## Ge in P43212, -1.5% biaxial strain in the (100) plane
revPBE0 results
onset of the high-absorption region (α ≥ 10/μm): 2.139 eV
reflectance R at λ = 589 nm: 49.54 %
n(589 nm): 5.724
extinction coefficient at 589 nm: 0.397
n(193 nm): 1.110
extinction coefficient at 193 nm: 3.135
experiment: unstrained Ge (diamond, Fd-3m): refractive index = 4.1016 (single crystal, at 2058.1 nm, 300 K)

## CuSbSn in R-3m
MVS results
reflectance R at λ = 589 nm: 83.45 %
n(589 nm): 1.303
extinction coefficient at 589 nm: 5.118
n(193 nm): 0.702
extinction coefficient at 193 nm: 2.238

## stibnite Sb₂S₃, +1.5% [001] uniaxial strain, lateral dimensions fixed
r2SCAN+D3(BJ) results
effective mass of electrons: 0.42 mₑ

## Ga6AlPSb6 in Imm2, -1% biaxial strain in the (001) plane
B3LYP+SOC results
calculated E_g^dir: 0.993 eV

## Au2CoSn in F-43m
HSE06 hybrid DFT results
remark: doubtful: it includes the strain energy of another functional's geometry
enthalpy of formation: 0.0 eV per atom

## Pd₅Fe₂ in C2/c, uniaxially strained by -0.8% along [010]
EAM (force field) results
cell volume per atom: 14 Å3/atom

## Ru₈Pd in I4/mmm
r2SCAN meta-GGA results
cell volume per atom: 14 Å3/atom

## AlGa₂P₃ in Cm, at 2 GPa
GFN1-xTB (tight binding) results
cell volume per atom: 22 Å3/atom

## Pb₂SrTe₃ in P-3m1, in the SrSn₂Te₃ lattice
HSE06 hybrid DFT results
Debye temperature derived from elastic moduli: 192.9 K

## Fe2CoMn3 in P2/m, -0.5% biaxial strain in the (010) plane
HSE06 hybrid DFT results
calculated E_g: 0.0 eV

## 2Ha-TaSe₂, uniaxially strained by -2% along [11-20]
HSE06+D3(BJ) results
average DOS within approximately ±0.2 eV of the Fermi level: 0.639 states/eV per atom

## C20H8S2 in P21/c
RS-DDH results
calculated E_g^dir: 3.390 eV

## ZnAg₂GeSSe₃ in Cm
PET-OMAD-S+D3(BJ) (machine-learned potential) results
remark: without LO-TO splitting
maximum zone-center phonon frequency (no LO-TO splitting): 354 1/cm

## ScGe₃ in P6₃/mmc
DFT (PBEsol) results
mass per unit volume: 6.084 g/cm3
average nearest-neighbor distance ⟨d_NN⟩: 2.794 angstrom
lattice parameter along the a axis: 5.654 angstrom
lattice parameter c: 5.183 angstrom
average nearest-neighbor distance at the 12-coordinate Sc site: 2.951 angstrom

## PdPt4 in C2/m, -1% uniaxial strain along [010]
DFT (PBEsol) results
cell volume per atom: 15 Å3/atom

## Ni₄Ta₃ in I4/mmm, ε_biax = -1.6% in the (110) plane
EAM (force field) results
remark: doubtful: it relaxed to a cell whose proportions differ from the given one's by over 8%
cell volume per atom: 13 Å3/atom

## C₁₆H₂Br₂F₁₀N₄ in P-1, at 2 GPa
vdW-DF2 results
remark: doubtful
effective mass of electrons: 6.94 mₑ

## Ti2V2SiGe in I4mm
DFT-LDA results
calculated E_g: 0.0 eV

## GaCu₅ in Cmmm
DFT (PBEsol) results
remark: without LO-TO splitting
maximum zone-center phonon frequency (no LO-TO splitting): 241 1/cm

## Nb₂CoLaO₇Br in P4/mmm, ε_biax = -0.75% in the (001) plane
r2SCAN meta-GGA results
average DOS within approximately ±0.4 eV of the Fermi level: 0.238 states/eV per atom
spin polarisation near the Fermi level: -97.13 %
maximum spin magnetic moment on a single atom: 2.637 μ_B
strain energy: 1.179 meV atom⁻¹
mean in-plane normal stress in the tension-positive convention: -1.591 GPa

## NiCo₃ in P-6m2, at 8 GPa
vdW-DF-cx results
magnetization M: 1.3 μB per atom

## CO2 in Pa-3, at 1 GPa
DD-RSH-CAM results
calculated E_g^dir: 12.54 eV

## C28H20N2O4 in C2/c, at 3 GPa
DD-r2SCANH results
calculated E_g^dir: 2.472 eV

## HfO₂ in Pbcn, uniaxially strained by -1.5% along [001]
DD-RSH-CAM results
calculated E_g^dir: 7.580 eV
experiment: unstrained HfO2 (monoclinic, P21/c): smallest direct gap = 5.61 eV (powder, 300 K, diffuse reflectance)